Computed values

Formula, Space group, Case, lab value, Theory, Remark, Result
rhombohedral magnesium metastannate (MgSnO₃), R3m, +2% biaxial (0001) strain at constant perpendicular cell length, "MgSnO3 (phase not stated): optical gap 3.38 eV (film, direct allowed, spray-deposited from 1:1 Mg:Sn solution, annealed at 500 C, Tauc plot)", optB88-vdW, -, calculated band-gap energy 0.00 eV
cubic ZnAl, Fd3̄m, -, -, rSCAN, -, avg. Fermi velocity vF 13.66 10⁵ m/s
tetragonal TaAlN, P4/nmm, -, -, PET-MAD-S 1.6 (machine-learned potential), -, E_form -0.73 eV atom⁻¹
B1 hafnium nitride, -, "[001] axis strained by -3%, remaining dimensions unchanged", -, SevenNet-0 (machine-learned potential), -, "ΔE vs. the undeformed cell 18.38 meV atom⁻¹; σ (uniaxial, tension positive) -18.43 GPa"
wurtzite tin carbide, -, "biaxial ε∥ = +0.75%, (0001) plane", -, GW (G0W0 from PBE), -, calculated band-gap energy 1.18 eV
beta-Ge3N4, P63/m, -, -, PBE+D3, doubtful: it includes the strain energy of another functional's geometry, energy per atom referenced to the P31c structure 2.44 meV atom⁻¹
monoclinic MgCd₂Zn₃O₆, Cm, +3% [001] uniaxial strain, -, DFT-LDA, -, calculated band-gap energy 0.32 eV
cubic Ti₂AlS₄, Fd3̄m, at p = 9 GPa, -, SevenNet-l3i5 (machine-learned potential), -, volume 17.5 Å³ per atom
tetragonal Tl₂Te₅, I4/m, -, -, MACE-MPA-0 (machine-learned potential), without LO-TO splitting, ω_max(Γ) 135 cm^-1
tetragonal Ca₂TiNbO₆, P4/mmm, -, -, SevenNet-0 (machine-learned potential), -, lowest optical-branch frequency at the BZ center (negative for an imaginary mode) -96.70 cm^-1
rhombohedral Cs₃YI₃Br₃, R3m, at p = 1 GPa, -, HSE06@PBE, -, calculated band-gap energy 4.78 eV
B2 AlPd, Pm-3m, -0.8% uniaxial strain along [110], -, PET-OMAD-S (machine-learned potential), -, lowest optical-branch frequency at the BZ center (negative for an imaginary mode) 232.8 cm^-1
orthorhombic bismuth nickelate, Pnma, -, -, DFT (PBE), doubtful: it includes the strain energy of another functional's geometry, E_form -1.00 eV atom⁻¹
wurtzite GaN, P63mc, -0.5% uniaxial strain along [11-20], "unstrained GaN (α, P63mc): electron mass 0.21 m_e (Γ conduction band minimum)", DFT (PBE), -, electron band mass 0.16 mₑ
hexagonal WSSe, P6̄m2, at p = 1.5 GPa, -, PBE+D3(BJ), -, volume 18.1 Å³ per atom
monoclinic Y₃In₂Al₃N₈, Cm, "biaxial ε∥ = -0.8%, (001) plane", -, SevenNet-0 (machine-learned potential), -, volume 12.5 Å³ per atom
HgAuAlO4, R3m, -, -, SevenNet-l3i5 (machine-learned potential), -, volume 13.0 Å³ per atom
MoReSe4, Cm, -, -, rev-vdW-DF2, -, ρ_calc 8.138 g cm⁻³; average nearest-neighbour interatomic distance 2.523 Å; unit-cell edge length a 13.24 Å; unit cell dimension b 3.254 Å; c-axis length 5.730 Å; conventional unit cell angle β 98.59 deg
rhombohedral bismuth ferrite, R3c, "biaxial ε∥ = -1.5%, (0001) plane", "unstrained BiFeO3 (rhombohedrally distorted perovskite, R3c): ordered moment 4.11 μB (single crystal, for Fe)", HSE06 hybrid DFT, -, calculated lowest direct bandgap 3.406 eV; maximum spin magnetic moment on a single atom 4.121 Bohr magnetons
tetragonal Ba₄CaSn₅O₁₅, P4/mmm, -, -, MACE-MPA-0 (machine-learned potential), -, bulk modulus K 137 GPa
cubic SiGeC₄As₈, P4̄3m, -, -, DFT (PBE), -, density of states within about 0.4 eV of the Fermi energy 0.815 states/eV per atom
tetragonal Si₅C₃Ge₂, I4̄m2, +2.4% [001] uniaxial strain, -, DFT (PBEsol), doubtful, ΔE vs. the undeformed cell 4.037 meV atom⁻¹
rhombohedral Pb₃HgS₄, R3̄m, -, -, DFT (PBE), -, ρ_calc 7.699 g cm⁻³; average nearest-neighbour interatomic distance 2.931 Å; unit-cell edge length a 4.187 Å; c-axis length 40.51 Å; S-site bond length averaged over the 6 nearest neighbours 2.950 Å
tetragonal SnSi₄C₅, I4̄m2, -, -, DFT (PBE), -, volume 11.6 Å³ per atom
trigonal In₂AlP₂As, P3m1, -, -, DFT (PBEsol), without LO-TO splitting, ω_max(Γ) 418 cm^-1
monoclinic CoPd, C2/m, "biaxial ε∥ = +0.5%, (100) plane", -, DFT (PBE), -, longest Co bond length in the first coordination shell 2.951 Å; strain perpendicular to the (100) plane -0.375 %
monoclinic cadmium metastannate (CdSnO₃), C2/m, -, CdSnO3 (perovskite): band gap 3.0 eV, DFT (PBE), -, calculated band-gap energy 0.55 eV
CaF2-type platinum dialuminide, -, -, -, PET-MAD-S 1.6 (machine-learned potential), -, polycrystalline P-wave velocity 4.621 km s⁻¹; aggregate shear-wave velocity VS 2.041 km s⁻¹; elastic Debye temperature θD 265.5 K
orthorhombic LiBiSeTe, Pmn2₁, +1% [001] uniaxial strain, -, DFT (PBEsol), -, unit-cell edge length a 4.442 Å; unit cell dimension b 11.52 Å; c-axis length 4.215 Å; ρ_calc 6.505 g cm⁻³; average nearest-neighbour interatomic distance 2.705 Å; min. Bi–1NN distance 2.798 Å
Ni2CuIn, Amm2, -, -, PET-OMat-S (machine-learned potential), -, Voigt–Reuss–Hill shear modulus 47.64 GPa; E_Hill 128.4 GPa
ZrSn₂S₆, -, two-dimensional crystal, -, HSE03, -, calculated lowest direct bandgap 2.048 eV
TiSnSe₄, -, two-dimensional crystal, -, DFT-LDA, doubtful, density of states within about 0.2 eV of the Fermi energy 0.219 states/eV per atom